Calculated properties

| crystal | space group | method | mean atomic volume [Å^3/atom] | observed |
|---|---|---|---|---|
| Cs2Pt3S4 | Fmmm | PET-OMat-S (machine-learned potential) | 28.5 | volume = 26.22 Å³/atom (diffraction) |
| SnGeSi | C2/m | DFT-PBEsol | 25.4 | - |
| ordered Ge0.2Si0.8C | R3m | DFT-PBEsol | 10.7 | - |
| ordered Si0.5Ge0.3Sn0.2 | Imm2 | PET-MAD-S 1.6 (machine-learned potential) | 23.6 | - |
| GaBSb2 | R3m | PET-OMat-S (machine-learned potential) | 23.9 | - |
| NiIrGe | P4/nmm | PET-OMat-S (machine-learned potential) | 13.5 | - |
| 3R-MoTe2 | - | DFT (LDA) | 23.9 | MoTe2 (P63/mmc): volume = 24.96 Å³/atom (diffraction) |
| Ba2TiSnO6 | P4/mmm | MACE-MPA-0 (machine-learned potential) | 13.8 | - |
| Cu4SiGeO8 | I-4m2 | SevenNet-0 (machine-learned potential) | 11.3 | - |
| Pd3Fe | Pmmn | MEAM (force field) | 14.3 | - |
| GaAlAs2 | Cm | PBE+D3(BJ) | 23.0 | - |
| Sn2GeSi7C2 | Cm | DFT-PBEsol | 18.2 | - |
| RbK2AgCr2O8 | P-3m1 | vdW-DF-cx | 16.4 | - |
| TaNbRu3Co3 | P4mm | DFT-r2SCAN | 13.2 | - |
| GaP | - | SCAN | 20.3 | volume = 20.24 Å³/atom (diffraction) |
| orthorhombic PdSi | - | DFT-r2SCAN | 14.8 | volume = 14.65 Å³/atom (diffraction) |
| Sc2O3 | C2/m | rigid-ion Morse (force field) | 12.2 | Sc2O3 (Ia-3): volume = 11.92 Å³/atom (diffraction) |
| AuCuAl4 | Cmme | EAM (force field) | 17.3 | - |
| BaZrGe2 | Pmn21 | DFT (LDA) | 22.9 | - |
| InP | Cmc21 | PET-OMat-S (machine-learned potential) | 26.4 | InP (F-43m): volume = 25.03 Å³/atom (diffraction) |
| TiO2-II | Pbcn | DFT-r2SCAN | 10.3 | TiO2 (P42/mnm): volume = 10.38 Å³/atom (diffraction) |
| CoNi4Al5 | P4/mmm | DFT-PBEsol | 11.6 | - |
| hcp Co | P63/mmc | DFT-PBE | 10.8 | volume = 11.08 Å³/atom (diffraction) |
| IrCoSi2 | P21 | MACE-MPA-0+D3(BJ) (machine-learned potential) | 11.8 | - |